- Al5Sb3As2 (Cm): BEEF-vdW hole conductivity effective mass (directional harmonic mean) 0.193 m₀
- Mg2AgGaTe4 (I-42m), +4.5% uniaxial strain along [001], other dimensions held: HISS (remark: without LO-TO splitting) highest-frequency Γ mode without LO–TO splitting 252 cm-1
- Mg2Ge3S3Se2 (R-3m): optB88-vdW E_f -0.80 eV atom⁻¹
- Pt7Cu (Fm-3m): HSE12+SOC calculated bandgap 0.00 eV
- BaGeSi (P-6m2): sX-LDA calculated bandgap 0.00 eV
- Sr2CN2F2 (P-3m1): optB88-vdW elastic stiffness constant C11 103.4 GPa, elastic stiffness constant C12 48.44 GPa, elastic stiffness constant C13 56.03 GPa, elastic stiffness constant C33 130.9 GPa, elastic stiffness constant C44 -0.16 GPa
- Sr3N2 (P-3m1): HSE06 calculated bandgap 0.00 eV
- ReGe (P2_13): r2SCAN+SOC electronic density of states near the Fermi level (within about 0.2 eV) 0.713 states/eV per atom
- corundum-type Ga2O3, -3.6% biaxial strain in the (10-10) plane: BLYP cell volume per atom 10.1 Å³/atom; vs experiment: unstrained Ga2O3 (C2/m): volume = 10.44 Å³/atom (273 K, diffraction)
- Co5Pd (P-3m1): MVS electronic density of states near the Fermi level (within about 0.2 eV) 0.979 states/eV per atom, DOS spin polarization near E_F -73.70 %, maximum atom-resolved spin moment 1.978 Bohr magnetons
- Ta2PtCu3 (R-3m): LDA calculated bandgap 0.00 eV
- Hf4NbVC6 (C2/m): HSE06 electronic density of states near the Fermi level (within about 0.4 eV) 0.232 states/eV per atom
- Pb3SnO6 (R-3), at 1.5 GPa: PBEsol0 calculated bandgap 2.60 eV
- ordered Ba0.25Sr0.5Ca0.25Se0.25S0.75 (Pm): r²SCAN hole conductivity effective mass (directional harmonic mean) 0.546 m₀, maximum zone-centre vibrational frequency of the computational cell 247.0 cm-1, enthalpy of mixing ΔH_mix from the P2/m end members BaSr2CaSe4 and BaSr2CaS4 11.50 meV per atom
- WNbC2 (Pmm2), on the lattice of WMoC2: r2SCAN-L electronic density of states near the Fermi level (within about 0.2 eV) 0.605 states/eV per atom, mean Fermi velocity ⟨v_F⟩ 3.787 10⁵ m/s
- Al2B3N5 (I-4m2): LDA calculated bandgap 2.43 eV